Calculated properties

r²SCAN+D3 predicts that marcasite-type FeSe2 in Pnnm has a volume of 16.2 Å³/atom. Measurements on it find a volume of 16.61 Å³/atom (diffraction). r²SCAN+D4 predicts that Hg3AsS4Br in P63mc has a volume of 25.3 Å³/atom. vdW-DF2 predicts that wurtzite ZnO in P63mc has an isotropic shear modulus of 42.9 GPa, an isotropic Young's modulus of 115 GPa, an isotropic Poisson's ratio of 0.335, an elastic constant C11 of 176 GPa, an elastic constant C12 of 92.3 GPa and an elastic constant C13 of 77.7 GPa. As measured, ZnO (P63mc) has a shear modulus of 46.3 GPa (zincite, single crystal, 298 K, constant electric field), a Young's modulus of 125 GPa (ceramic, approximate, extrapolated to zero porosity, ultrasonic velocity), a Poisson's ratio of 0.353 (wurtzite, single crystal, 298 K, Hill average from single-crystal constants, ultrasonic pulse), a C11 of 209.7 GPa (single crystal, 300 K), a C12 of 121.1 GPa (zincite, single crystal, 298 K) and a C13 of 104 GPa (zincite, single crystal, 298 K). MS2 predicts that C15 MgCu2 has a volume of 13.9 Å³/atom. Experiment gives it a volume of 14.42 Å³/atom (diffraction). r²SCAN0 gives NbFeSb in F-43m a lattice constant a of 6.017 Å. Experiment gives it a = 5.949 Å (polycrystal, 95.1% dense, X-ray diffraction). r²SCAN+rVV10 gives LaOBr in P4/nmm a lattice constant a of 4.144 Å and a lattice constant c of 7.410 Å. As measured, LaOBr (P4/nmm) has a = 4.145, c = 7.359 Å (PbFCl type). rev-vdW-DF2 predicts that orthorhombic SmAlO3 has a lattice constant a of 5.313 Å, a lattice constant b of 7.495 Å and a lattice constant c of 5.298 Å. Measurements on it find a = 5.29, b = 7.474, c = 5.291 Å (diffraction, on the paper's own axes). PBE+D3 predicts that FeB-type TiSi in Pnma has a volume of 14.3 Å³/atom. rev-vdW-DF2 gives GdPd in Cmcm a spin moment of Gd of 6.96 μB. HSE06+D3 gives YAuGe in P63mc a lattice constant a of 4.387 Å and a lattice constant c of 7.113 Å. Experiment gives it a = 4.41, c = 7.309 Å (diffraction). BLYP predicts that Bi2Ge3O9 in P63/m has a bulk modulus of 31 GPa. optB88-vdW gives B20 CoSi an elastic constant C33 of 340 GPa, an elastic constant C44 of 113 GPa and an elastic constant C66 of 113 GPa. Experiment gives CoSi (P213) a C44 of 118.5 GPa (single crystal, 6.5 K, sound velocities). LAK predicts that MnIrSn in F-43m has a volume of 20.3 Å³/atom. When it is measured, the volume is 19.69 Å³/atom (diffraction). HSE06+D3 gives rutile GeO2 in P42/mnm a volume of 9.1 Å³/atom. In the lab, GeO2 (P42/mnm) shows a volume of 9.22 Å³/atom (diffraction). SCAN predicts that Os in P63/mmc has a lattice constant a of 2.717 Å and a lattice constant c of 4.279 Å. As measured, Os (P63/mmc) has a = 2.74, c = 4.32 Å (hcp, 298 K). optB88-vdW predicts that karelianite (V2O3) has a lattice constant a of 4.885 Å and a lattice constant c of 14.237 Å. When V2O3 (R-3c) is measured, a = 4.95, c = 14 Å (corundum). HSE06, corrected for spin-orbit coupling predicts that KLuW2O8 in C2/c has a calculated least direct gap of 5.15 eV. PBE+D3 gives rocksalt YS an elastic constant C33 of 259 GPa, an elastic constant C44 of 22.8 GPa and an elastic constant C66 of 22.8 GPa. As measured, it has a C44 of 30 GPa. r²SCAN predicts that AlSb in F-43m has a longitudinal speed of sound of 4.86 km/s, a transverse speed of sound of 2.79 km/s and a Debye temperature of 297 K. Measurements on it find a longitudinal speed of sound of 4.85 km/s (298 K), a transverse speed of sound of 2.84 km/s and a Debye temperature of 292 K (referred to 0 K). HSE06, corrected for spin-orbit coupling gives Ca2Ta2O7 in C2 a formation energy of -3.14 eV/atom. BEEF-vdW, Reuss's bound, as under hydrostatic pressure predicts that CaTiSiO5 in C2/c has a bulk modulus of 116 GPa. Experimentally, it has a bulk modulus of 131.4 GPa (titanite structure, A2/a, isothermal, high-pressure phase, fit to data above 3.6 GPa, K' fixed at 4, high-pressure X-ray diffraction). PBE+D3 predicts that ZnAl2O4 spinel in Fd-3m (remark: of the electrons alone, at long wavelengths) has a refractive index of 1.86 and a birefringence of 0.000. In the lab, it shows a refractive index of 1.805 (spinel, at 589 nm, artificial). r²SCAN+rVV10 gives L21 Ni2HfGa a volume of 13.5 Å³/atom. Experiment gives Ni2HfGa (Fm-3m) a volume of 13.81 Å³/atom (diffraction). r²SCAN+rVV10 gives calcite (CaCO3) a formation energy of -2.47 eV/atom. Experimentally, it has a formation enthalpy of -288.4 kcal/mol, or -2.501 eV/atom (298 K). HSE06 predicts that β-FeSO4 has a calculated band gap of 4.06 eV. BEEF-vdW gives olivine Cd2GeO4 a formation energy of -1.39 eV/atom. BEEF-vdW predicts that rock-salt CsF in Fm-3m has a volume of 29.9 Å³/atom. When it is measured, the volume is 27.11 Å³/atom (diffraction). RPBE predicts that chalcopyrite ZnGeAs2 in I-42d has a volume of 24.2 Å³/atom. Experimentally, ZnGeAs2 (I-42d) has a volume of 22.40 Å³/atom (diffraction). B3LYP gives Sr3Cr2O8 in R-3m a calculated band gap of 2.49 eV. r²SCAN+D4 predicts that zincblende HgTe has a bulk modulus of 42 GPa. As measured, HgTe (F-43m) has a bulk modulus of 47.59 GPa. optB86b-vdW gives Cu2O(SO4) in C2/m a formation energy of -0.99 eV/atom. In experiments on it, the formation enthalpy is -927.6 kJ/mol (298 K). rVV10 gives Nd2Zr2O7 in Fd-3m a volume of 14.3 Å³/atom. When Nd2Zr2O7 (Fd-3m) is measured, the volume is 13.86 Å³/atom (diffraction).